triclinic CuHg2GaTeS3 (P1, No. 1) by HSE → enthalpy of formation -0.43 eV per atom
tetragonal Ti2GeAsTe2 (P-4m2, No. 115) by LDA → V/N 19.9 Å3/atom
tetragonal ZrTa3Nb4 (P4/mmm, No. 123) by GGA-PBEsol → enthalpy of formation 0.04 eV per atom
tetragonal Cu2HgSiSe4 (I-42m, No. 121) by PET-OMAD-S (machine-learned potential) → Voigt–Reuss–Hill shear modulus 22.93 GPa, Young's modulus (Voigt–Reuss–Hill average) 61.73 GPa, elastic stiffness coefficient c11 87.83 GPa, elastic stiffness coefficient c12 59.80 GPa, elastic stiffness coefficient c13 57.78 GPa, elastic stiffness coefficient c33 77.59 GPa
SnGe3Se4 (Pm) by LDA → bulk modulus 40 GPa
tetragonal Ni2Al (I4/mmm, No. 139), lattice fixed to that of Pt2Al by r²SCAN → electronic DOS in a window of about ±0.2 eV centered on the Fermi energy 0.723 states/eV per atom, average Fermi velocity 3.820 10⁵ m/s, intraband plasma frequency ωp (isotropic average) 5.028 eV, ab-plane unscreened plasma frequency 4.896 eV, c-axis Drude plasma frequency 5.282 eV, ρ × λ (directional average) 9.499 10⁻¹⁶ Ω m²
rhombohedral SnSb2Te4 (R-3m, No. 166) by LDA (remark: without LO-TO splitting) → ω_max(Γ) 163 1/cm [measured: highest zone-centre phonon 162.4 cm⁻¹ (rhombohedral septuple-layer, single crystal, 300 K, Raman)]
orthorhombic W2CuAl (Pmmm, No. 47) by HSE (remark: doubtful: it includes the strain energy of another functional's geometry) → enthalpy of formation 0.23 eV per atom
SrMgPtGe2 (I-4m2) by HSE → theoretical E_gap 0.00 eV
NbPt3 (P4/mmm) by PET-MAD-S 1.6 (machine-learned potential) → V/N 15.9 Å3/atom [measured: NbPt3 (P21/m): volume 15.35 Å³/atom (diffraction)]
monoclinic ordered TaSi0.5Ge0.5 (P2/m, No. 10) by GGA-PBEsol → wavenumber of the lowest-lying optical phonon at the Brillouin zone centre (negative if imaginary) -85.68 1/cm
rhombohedral ScNaTe2 (R3m, No. 160) by SevenNet-0 (machine-learned potential) → enthalpy of formation -1.17 eV per atom
tetragonal Cu3GaS4 (I-42m, No. 121) by MACE-MPA-0 (machine-learned potential) → elastic stiffness coefficient c44 39.34 GPa, VRH Poisson's ratio 0.340, speed of sound (longitudinal, polycrystalline) 4.976 km/s, polycrystalline shear wave velocity 2.452 km/s, θD^el 309.5 K
rhombohedral KClF6 (R-3, No. 148), [11-20] axis strained uniaxially by +0.75% by HSE → theoretical lowest direct band-gap energy E_dir 4.473 eV
Al4AsN3 (P3m1) by PET-OMAD-S (machine-learned potential) → V/N 13.0 Å3/atom
hexagonal YbHgSn (P63mc, No. 186), +2% (0001) biaxial strain, out-of-plane dimension fixed by HSE → energy difference ΔE with respect to the unstrained lattice 8.713 meV/atom, average of the two in-plane principal stresses (tension taken as positive) 2.454 GPa